Calculated properties

Compound & Space group & System & Theory & Cell volume per atom [Å3/atom] & experiment \\
\hline
CuZnH$_{3}$ & #221 & at p = 6 GPa & PET-OMat-S (machine-learned potential) & 8.1 & - \\
Zn$_{3}$PAs & #67 & - & PET-MAD-S 1.6 (machine-learned potential) & 19.0 & - \\
InGaO$_{3}$ & #161 & (11-20) in-plane biaxial strain of +0.8% & LDA & 11.0 & unstrained InGaO3 (P63/mmc): volume 11.42 Å³/atom (diffraction) \\
Hg$_{2}$STe & #186 & - & PBEsol+D3(BJ) & 29.0 & - \\
Sr$_{2}$HfSnO$_{6}$ & #87 & (001) in-plane biaxial strain of -1% & SevenNet-0 (machine-learned potential) & 13.7 & - \\
Mn$_{2}$Tl$_{5}$Ge$_{5}$ & #63 & - & PBE & 24.7 & - \\
Zn3HgS2Se2 & Cm & - & PET-OMat-S (machine-learned potential) & 23.5 & - \\
TiZr$_{2}$TaSi$_{4}$ & #25 & - & PBE & 16.7 & - \\
hexagonal-diamond Ge & P63/mmc & +2.4% uniaxial strain along [11-20] & PET-OMat-S (machine-learned potential) & 24.3 & unstrained Ge (Fd-3m): volume 22.63 Å³/atom (298 K, diffraction) \\
InCoF$_{4}$ & #215 & - & PBE & 17.8 & - \\
hexagonal diamond Sn & P63/mmc & - & PBE & 37.3 & Sn (I41/amd): volume 27.05 Å³/atom (diffraction) \\
RuCoSi$_{4}$ & #123 & at p = 16 GPa & PBEsol & 12.7 & - \\
VSiO$_{4}$ & #109 & - & PBEsol & 8.7 & - \\
SiGe & #160 & (0001) in-plane biaxial strain of +1.6% & PBE & 22.7 & - \\
Mo₂ReS₈W & Pmm2 & - & PBE+D3(BJ) & 17.2 & - \\
TiCoNi$_{2}$Al$_{2}$ & #38 & at p = 12 GPa & EAM (force field) & 12.5 & - \\
WMoO$_{6}$ & #11 & (001) in-plane biaxial strain of -0.75% & rev-vdW-DF2 & 12.7 & - \\
Mg$_{8}$S$_{4}$Se$_{3}$Te & #156 & - & PET-OMat-S+D3(BJ) (machine-learned potential) & 24.8 & - \\
Au & Im-3m & - & r2SCAN & 17.7 & Au (Fm-3m): volume 16.96 Å³/atom (diffraction) \\
Sr$_{2}$HfFeO$_{6}$ & #225 & ISPIN = 1 & PBE & 12.3 & - \\
Ag$_{4}$CuPdIn$_{2}$ & #25 & - & r2SCAN & 17.2 & - \\
SnPbSeTe & #11 & (100) in-plane biaxial strain of -2.4% & PET-OMAD-S (machine-learned potential) & 28.9 & - \\
HfTiCSi & #31 & (001) in-plane biaxial strain of -1.2% & PET-OMAD-S (machine-learned potential) & 12.9 & - \\
HfTa$_{2}$Nb$_{2}$N$_{5}$ & #107 & (001) in-plane biaxial strain of +1.6% & PBEsol & 11.0 & - \\